* SrTe3O8 in P42/m: DFT (r2SCAN) high-frequency dielectric constant ε$_∞$ 4.69, lowest optical phonon frequency at Γ 41 1/cm, top of the phonon spectrum at Γ with the LO–TO correction applied 738 1/cm
* AlRe3O12 in Ia-3: r²SCANh high-frequency dielectric constant ε$_∞$ 2.37, lowest optical phonon frequency at Γ -44 1/cm, top of the phonon spectrum at Γ with the LO–TO correction applied 1082 1/cm
* SrMnO3 in Pm-3m: HSE06, on the structure from r²SCAN+U high-frequency dielectric constant ε$_∞$ 7.28 [expt.: electronic permittivity 7.6 (cubic perovskite, ceramic, 300 K, infrared reflectivity above the phonon frequencies)]
* Ca2ScNbO6 in P21/c: DFT (r2SCAN) high-frequency dielectric constant ε$_∞$ 4.53, lowest optical phonon frequency at Γ 109 1/cm, top of the phonon spectrum at Γ with the LO–TO correction applied 793 1/cm, mean wavenumber of the polar vibrational modes 188 1/cm
* Ba$_9$La$_2$Ti$_{12}$O$_{36}$ in Cm: DFT (r2SCAN) high-frequency dielectric constant ε$_∞$ 5.45, lowest optical phonon frequency at Γ 62 1/cm, top of the phonon spectrum at Γ with the LO–TO correction applied 807 1/cm, mean wavenumber of the polar vibrational modes 111 1/cm
* Na2Si2O5 in P21: DFT (r2SCAN) high-frequency dielectric constant ε$_∞$ 2.30, lowest optical phonon frequency 102 1/cm, top of the phonon spectrum at Γ with the LO–TO correction applied 1174 1/cm, reciprocal effective permittivity for polarons (1/ε∞ − 1/ε0) 0.235
* ScMg$_3$Al$_5$C$_6$ in P31m: r²SCANh high-frequency dielectric constant ε$_∞$ 7.58, lowest optical phonon frequency at Γ 155 1/cm, top of the phonon spectrum at Γ with the LO–TO correction applied 815 1/cm
* CaRe$_2$O$_8$ in P$\bar{3}$: DFT (r2SCAN) high-frequency dielectric constant ε$_∞$ 2.77, lowest optical phonon frequency at Γ 41 1/cm, top of the phonon spectrum at Γ with the LO–TO correction applied 1027 1/cm
* Sc$_6$WO$_{12}$ in R$\bar{3}$: DFT (r2SCAN) high-frequency dielectric constant ε$_∞$ 4.82, lowest optical phonon frequency at Γ 135 1/cm, top of the phonon spectrum at Γ with the LO–TO correction applied 840 1/cm
* GeSi2O6 in P32: DFT (r2SCAN) high-frequency dielectric constant ε$_∞$ 2.55, lowest optical phonon frequency at Γ 88 1/cm, top of the phonon spectrum at Γ with the LO–TO correction applied 1188 1/cm
* NdAsSe in Amm2: DFT (r2SCAN) high-frequency dielectric constant ε$_∞$ 13.54
* TaO(AsO$_4$) in P4/n: DFT (r2SCAN) high-frequency dielectric constant ε$_∞$ 4.02, lowest optical phonon frequency at Γ 79 1/cm, top of the phonon spectrum at Γ with the LO–TO correction applied 1023 1/cm, mean wavenumber of the polar vibrational modes 254 1/cm